DFT results

With revTPSS, we obtain for Ti3Pd2 in I4/mmm a DOS within ~0.2 eV of EF of 1.143 states/eV per atom.

Calculations on AuCu3 in Pmm2 (on the lattice of AuAg3) with r2SCAN yield a DOS within ~0.2 eV of EF of 0.296 states/eV per atom and an avg. Fermi velocity vF of 9.799 10⁵ m/s.

Calculations on Nb2CdCl6 in C2/m with r2SCAN+D3(BJ) yield a DOS within ~0.2 eV of EF of 0.221 states/eV per atom.

Calculations on CaAuZn2Si in I4mm (uniaxial strain ∥ [100]: -3.6%, transverse dimensions constant) with WC yield a DOS within ~0.2 eV of EF of 0.326 states/eV per atom.

With PBEsol, we obtain for LaPtAl4Ge2 in R-3m (lattice parameters set to LaNiAl4Ge2 values) a DOS within ~0.2 eV of EF of 0.243 states/eV per atom.

Calculations on CaLaS2 in P4/mmm with vdW-DF3-opt2 yield a DOS within ~0.2 eV of EF of 0.305 states/eV per atom and an avg. Fermi velocity vF of 7.390 10⁵ m/s.

With PBEsol, we obtain for SnSi3 in Cmcm a DOS within ~0.2 eV of EF of 0.185 states/eV per atom.

Calculations on L12 NbIr3 ([110] axis strained uniaxially by +3%) with LDA yield a DOS within ~0.2 eV of EF of 0.419 states/eV per atom, an avg. Fermi velocity vF of 6.039 10⁵ m/s, a strain energy Es of 22.19 meV per atom and a uniaxial stress σ (positive in tension) of 15.44 GPa.

With LAK, we obtain for WMoPt2 in I4/mmm a DOS within ~0.2 eV of EF of 0.719 states/eV per atom and an avg. Fermi velocity vF of 3.908 10⁵ m/s.

With r2SCAN, we obtain for LuRu in Pm-3m a DOS within ~0.2 eV of EF of 0.903 states/eV per atom, an avg. Fermi velocity vF of 5.450 10⁵ m/s, an intraband plasma frequency ωp (isotropic average) of 7.319 eV and a directionally averaged resistivity–mean free path product of 7.043 10⁻¹⁶ Ω m².

Calculations on Cu2Sb-type MnAlGe in P4/nmm ([001] axis strained uniaxially by -1%) with PBEsol+SOC yield a DOS within ~0.2 eV of EF of 0.486 states/eV per atom, a largest on-site spin moment of 2.086 Bohr magnetons and a largest absolute orbital contribution to an atom's magnetic moment of 0.023 Bohr magnetons. Measurements on unstrained MnAlGe (P4/nmm) find an ordered moment of 1.4 μB (powder, for Mn, neutron diffraction).

With optB86b-vdW, we obtain for Ca2La4Sn2CN in I4/mmm a DOS within ~0.2 eV of EF of 0.340 states/eV per atom.

With vdW-DF-cx, we obtain for Sn3S2Se2Te2 in P3m1 a DOS within ~0.2 eV of EF of 0.247 states/eV per atom.

With AM05, we obtain for Zr4CN in Cmmm a DOS within ~0.2 eV of EF of 0.634 states/eV per atom.

Calculations on Ti4IrAg in P4/mmm (P = 4 GPa) with HSE06 yield a DOS within ~0.2 eV of EF of 0.342 states/eV per atom.

Calculations on Nb2WSi6 in C222 (lattice parameters set to V2WSi6 values) with r2SCAN yield a DOS within ~0.2 eV of EF of 0.285 states/eV per atom.